1. Ni₉CdIn₂ (space group P3̄m1): LDA D(E) averaged from about 0.4 eV below to about 0.4 eV above E_F 1.304 states/eV per atom, spin polarization near E_F -28.90 %, largest on-site spin moment 0.304 μ_B
2. C49 HfSi₂: SOGGA cell volume per atom 16 Å³ per atom [experimental value: volume = 16.23 Å³/atom (diffraction)]